{"compound": "triclinic Ag₂PdRuF₈", "space_group": "P1̄, #2", "method": "r²SCAN", "remark": "without LO-TO splitting", "highest zone-center phonon [cm-1]": 572}
{"compound": "tetragonal BiZnO₂F", "space_group": "P4mm, #99", "method": "r²SCAN+rVV10", "remark": "without LO-TO splitting", "highest zone-center phonon [cm-1]": 544}
{"compound": "ZnAlF5", "space_group": "Immm", "method": "r²SCAN", "remark": "has imaginary modes; without LO-TO splitting", "highest zone-center phonon [cm-1]": 743}
{"compound": "tetragonal MgPt₅P", "space_group": "P4/mmm, #123", "method": "r²SCAN", "remark": "without LO-TO splitting", "highest zone-center phonon [cm-1]": 333}
{"compound": "hexagonal calcium oxide (CaO)", "space_group": "P6₃/mmc, #194", "method": "r²SCAN", "remark": "without LO-TO splitting", "highest zone-center phonon [cm-1]": 571, "experiment": "CaO (Fm-3m): highest zone-centre phonon 295 cm⁻¹ (infrared dielectric response)"}
{"compound": "monoclinic K₆IBr₅", "space_group": "C2/m, #12", "method": "r²SCAN+rVV10", "remark": "without LO-TO splitting", "highest zone-center phonon [cm-1]": 150}
{"compound": "Zr3Ni4Sb2As2", "space_group": "I-42m", "method": "r²SCAN", "remark": "without LO-TO splitting", "highest zone-center phonon [cm-1]": 262}
{"compound": "triclinic Nb(AsF₆)F₄", "space_group": "P1̄, #2", "method": "r²SCAN+rVV10", "remark": "without LO-TO splitting", "highest zone-center phonon [cm-1]": 789}
{"compound": "CaCuP", "space_group": "P63/mmc", "method": "r²SCAN", "remark": "without LO-TO splitting", "highest zone-center phonon [cm-1]": 301}
{"compound": "CaTiO3", "space_group": "Imma", "method": "r²SCAN", "remark": "has imaginary modes; without LO-TO splitting", "highest zone-center phonon [cm-1]": 831}
{"compound": "monoclinic KHC₃O₂", "space_group": "P2₁/c, #14", "method": "r²SCAN", "remark": "without LO-TO splitting", "highest zone-center phonon [cm-1]": 3120}
{"compound": "Na4SnS4", "space_group": "P-421c", "method": "r²SCAN", "remark": "without LO-TO splitting", "highest zone-center phonon [cm-1]": 347}
{"compound": "monoclinic YBiTe₃", "space_group": "P2₁/m, #11", "method": "r²SCAN+rVV10", "remark": "without LO-TO splitting", "highest zone-center phonon [cm-1]": 183}
{"compound": "BaSrAg2Te2F2", "space_group": "P4mm", "method": "r²SCAN", "remark": "without LO-TO splitting", "highest zone-center phonon [cm-1]": 251}
{"compound": "monoclinic SrNi(CN)₄·5H₂O", "space_group": "C2/m, #12", "method": "r²SCAN+rVV10", "remark": "without LO-TO splitting", "highest zone-center phonon [cm-1]": 3782}
{"compound": "berlinite (AlPO4)", "space_group": "P3121", "method": "r²SCAN", "remark": "without LO-TO splitting", "highest zone-center phonon [cm-1]": 1229}
{"compound": "DyCrO4", "space_group": "I4122", "method": "r²SCAN+U", "remark": "without LO-TO splitting", "highest zone-center phonon [cm-1]": 900}
{"compound": "orthorhombic thallium(I) perchlorate (TlClO₄)", "space_group": "Pnma, #62", "method": "r²SCAN", "remark": "without LO-TO splitting", "highest zone-center phonon [cm-1]": 1169}
{"compound": "orthorhombic Ca₃VN₃", "space_group": "Cmcm, #63", "method": "r²SCAN", "remark": "without LO-TO splitting", "highest zone-center phonon [cm-1]": 776}
{"compound": "tetragonal BiCu₂O₄", "space_group": "I4₁/a, #88", "method": "r²SCAN", "remark": "without LO-TO splitting", "highest zone-center phonon [cm-1]": 635}
{"compound": "AgMgIrF6", "space_group": "P-31c", "method": "r²SCAN", "remark": "without LO-TO splitting", "highest zone-center phonon [cm-1]": 551}
{"compound": "orthorhombic La₃FeO₆", "space_group": "Cmc2₁, #36", "method": "r²SCAN+U", "remark": "without LO-TO splitting", "highest zone-center phonon [cm-1]": 638}
{"compound": "Ag2GaSbSe4", "space_group": "I-4", "method": "r²SCAN+rVV10", "remark": "has imaginary modes; without LO-TO splitting", "highest zone-center phonon [cm-1]": 228}
{"compound": "tetragonal La-1111 (LaFeAsO)", "space_group": "P4/nmm, #129", "method": "r²SCAN", "remark": "without LO-TO splitting", "highest zone-center phonon [cm-1]": 436, "experiment": "highest zone-centre phonon 438 cm⁻¹ (powder, far-infrared reflectivity)"}